In4GaP5 [Imm2]
functional: PET-OMat-S (machine-learned potential)
lowest zone-center optical phonon frequency (negative if imaginary): 55.89 cm⁻¹

monoclinic Ta2NbAl9 [C2/m, no. 12], neutral V(Ta) defect, 36-atom simulation cell
functional: DFT (LDA)
average outward movement of the atoms coordinating the defect site: -0.026 Å
maximum host-atom displacement: 0.133 Å

(101)-oriented tetragonal RhPt surface [P4/mmm, no. 123], 15.8 Å thick film
functional: MACE-MPA-0 (machine-learned potential)
surface energy: 1.79 J/m^2

LaSnPb2 [P4/mmm]
functional: rSCAN
calculated electronic band gap: 0.00 eV

trigonal Cd2AsI [P3m1, no. 156], freestanding sheet, 2-layer slab
functional: PBE+D3(BJ)+SOC
remark: doubtful
electron affinity: 3.89 eV

C40 VSi2
functional: MACE-MPA-0 (machine-learned potential)
E_form: -0.49 eV per atom
measured: formation enthalpy = -112.4 kJ/mol (powder, high-temperature calorimetry)

(11-20)-oriented trigonal MgCdZnO3 surface [P3m1, no. 156], 4.7 Å thick film
functional: DFT-PBE
nearest-neighbor distance averaged over all atoms: 1.941 Å
film thickness (nucleus to nucleus): 3.729 Å
minimum nearest-neighbour distance: 1.811 Å

TiMo3N4 [P-6m2]
functional: DFT-r2SCAN
DOS near EF (about ±0.4 eV): 0.419 states/eV per atom

trigonal ordered Sn0.2Si0.3Ge0.5 [P3m1, no. 156]
functional: SevenNet-0 (machine-learned potential)
bulk elastic modulus: 56 GPa

stishovite (SiO2), (100) slab, 10.5 Å thick film
functional: HSE06@PBE
calculated min. direct gap: 6.682 eV
measured: bulk SiO2 (P42/mnm): optical gap = 8.75 eV (single crystal, 290 K, optical absorption threshold)

monoclinic MgTiTa2O8 [P2, no. 3], neutral O(i) defect, 24 atoms per supercell, pure elements as reference
functional: DFT-r2SCAN
energy of formation: 2.02 eV

(001)-oriented tetragonal Fe4Co surface [I4/mmm, no. 139], 21.4 Å thick film
functional: r²SCAN+rVV10
DOS near EF (about ±0.2 eV): 0.607 states/eV per atom
spin polarization near EF: -57.70 %
largest atomic spin magnetic moment: 3.128 μB

(11-20)-oriented rhombohedral Li4NCl surface [R-3m, no. 166], 3.6 Å thick film
functional: DFT-PBEsol
surface energy: 0.44 J/m^2

rhombohedral GeSe, freestanding sheet, 1L nanosheet
functional: rev-vdW-DF2
cleavage energy Ecl: 0.49 J/m^2

(101)-oriented CuAl2-type FeGe2 surface, 9.4 Å thick film
functional: DFT-PBE
remark: not the ground state
WF: 4.24 eV

cubic GdPtBi [F-43m, no. 216]
functional: DFT-HSE06
calculated electronic band gap: 0.00 eV

SnSi3 [P3m1], (11-20) surface, 6.1 Å film, hydrogen-capped
functional: DFT-PBE
electron affinity: 3.15 eV

hexagonal Mn3Ir2Al3 [P-6m2, no. 187], Zn(Al) defect (9-fold site), 8.33% Zn-doped
functional: DFT-PBE
cell length a: 4.258 Å
lattice parameter c: 7.827 Å
⟨dNN⟩ (dopant site, 9-fold coordination): 2.670 Å
ΔV/V (per-atom volumes): 0.690 %

L10 NiFe [P4/mmm], (110) surface, 10.7 Å film
functional: DFT-PBE
nearest-neighbor distance averaged over all atoms: 2.490 Å
film thickness (nucleus to nucleus): 8.873 Å
minimum nearest-neighbour distance: 2.468 Å

orthorhombic ordered W0.5Mo0.5C [Pmm2, no. 25], Nb(Mo) defect, 25% Nb-doped
functional: DFT-r2SCAN
DOS near EF (about ±0.4 eV): 0.250 states/eV per atom

PtGa, (001)-oriented film, approx. thickness 8 Å, Co instead of the outermost Pt
functional: DFT-r2SCAN
DOS near EF (about ±0.2 eV): 0.334 states/eV per atom
spin polarization near EF: -35.87 %
largest atomic spin magnetic moment: 1.712 μB

(10-10)-oriented wurtzite AlN surface [P63mc, no. 186], 8.1 Å thick film
functional: DFT-r2SCAN
VBM depth below vacuum: 5.86 eV
measured: AlN (P63mc): ionisation energy = 9.5 eV (air-exposed epitaxial film, unchanged after sputter and anneal, synchrotron ARUPS)

(110)-oriented tetragonal RuRh2CoAl4 surface [P4mm, no. 99], 4.2 Å thick film
functional: DFT-r2SCAN
WF: 4.76 eV

(11-20)-oriented rhombohedral ordered AlP0.5As0.5 surface [R3m, no. 160], 9.9 Å thick film
functional: DFT-r2SCAN
electron affinity: 4.56 eV

monoclinic TiPt2S2Se4 [Cm, no. 8], freestanding sheet, 1L nanosheet
functional: r²SCAN+D3(BJ)
me*: 0.87 m_e

rhombohedral ZnGeN2 [R3m, no. 160]
functional: LDA+U
calculated electronic band gap: 0.00 eV
measured: ZnGeN2 (Pna21): band gap = 3.4 eV (direct)

monoclinic TiSiN2O [Cc, no. 9]
functional: SevenNet-l3i5 (machine-learned potential)
bulk elastic modulus: 116 GPa

rhombohedral MgCd2Zn3O6 [R3, no. 146]
functional: DFT-PBEsol
bulk elastic modulus: 119 GPa

W2S3Se [Pm]
functional: PET-MAD-S 1.6+D3(BJ) (machine-learned potential)
E_form: -0.92 eV per atom

InGa2Sb3Te9, freestanding sheet
functional: DFT-PBEsol
nearest-neighbor distance averaged over all atoms: 2.881 Å
z_max − z_min of the atomic positions: 7.000 Å
cell length a: 7.171 Å
average distance from In to its 6 nearest neighbors: 2.978 Å
average distance from Ga to its 6 nearest neighbors: 2.865 Å

Al5P3Sb2 [C2]
functional: DFT-PBE
E_form: -0.40 eV per atom

rhombohedral Al5PAs3Sb [R3m, no. 160]
functional: DFT-HSE06
calculated electronic band gap: 1.12 eV